First-principles data

With DFT (PBEsol), we obtain for the (001) surface of Co5Al6 (space group Immm) (no spin) a workfunction of 4.8 eV.
With hybrid DFT (HSE06), we obtain for orthorhombic CaFeO(AsO4) (space group #19) a calculated band gap of 3.4 eV.
Calculations on rhombohedral Bi2Se3 (space group R-3m) with hybrid DFT (HSE06) yield a calculated Eg (direct) of 0.88 eV. Measurements on it find a band gap of 0.2 eV (trigonal layered, optical measurement).
With r²SCAN+rVV10, we obtain for the (10-10) surface plane of trigonal ordered Mg0.5Cd0.5Te0.5S0.5 (space group #156) a surface energy γ of 0.4 J m⁻².
Calculations on tetragonal La2MgRu2 (space group #127) with DFT (r2SCAN) yield a net magnetic moment μ of 0.0 Bohr magnetons per atom.
With r²SCAN+U ΔSCF, scaled to measurement, we obtain for monoclinic LiYI4 (space group #10) an estimated position of the lowest-energy 4f–5d absorption of trivalent cerium of 2.75 eV.
Calculations on PrGeBi (space group Cmcm) with r²SCAN+rVV10, at 300 K with vibrations yield an equilibrium volume at room temperature (r2SCAN + phonons) of 27.71 Å³ per atom.
With DFT (r2SCAN), we obtain for Ag8Hg3RhSn4Se16 (space group Cm) a formation enthalpy of -0.3 eV per atom.
With hybrid DFT (HSE06), we obtain for rhombohedral LuSc(BO3)2 (space group #148) an atomic volume of 11 Å³ per atom.
With DFT (r2SCAN), we obtain for tetragonal Pt5AgAs (space group #123) a G of 55 GPa and a modulus of elasticity of 152 GPa.
With DFT (r2SCAN), we obtain for orthorhombic Zr2CdN (space group #63) an atomic volume of 17 Å³ per atom.
Calculations on Cu2O (space group Pn-3m) with r²SCAN+rVV10 yield an atomic volume of 13 Å³ per atom. In experiments on Cu2O (Pn-3m), the volume is 12.96 Å³/atom (diffraction).
With DFT (r2SCAN), we obtain for the (110) surface plane of tetragonal MgGa2SiAs4 (space group #121) a surface energy γ of 0.7 J m⁻².
With DFT (r2SCAN), we obtain for tetragonal Sc2OsSn (space group #123) a G of 46 GPa and a modulus of elasticity of 119 GPa.
Calculations on tetragonal VPt8 (space group #139) with r²SCAN+rVV10 (remark: the magnetic order is undecided) yield a largest local moment of 0.38 Bohr magnetons, a Js of 0.01 T, a magnitude of the spin polarisation of the Fermi-level density of states of 8 % and a magnetic energy difference ΔE = E_other − EFM (lowest-energy other order) of 1 meV per magnetic atom.
With DFT (r2SCAN), we obtain for cubic ordered Ba0.25Sr0.75 (space group #221) (remark: the magnetic order is undecided) a net magnetic moment μ of 0.2 Bohr magnetons per atom.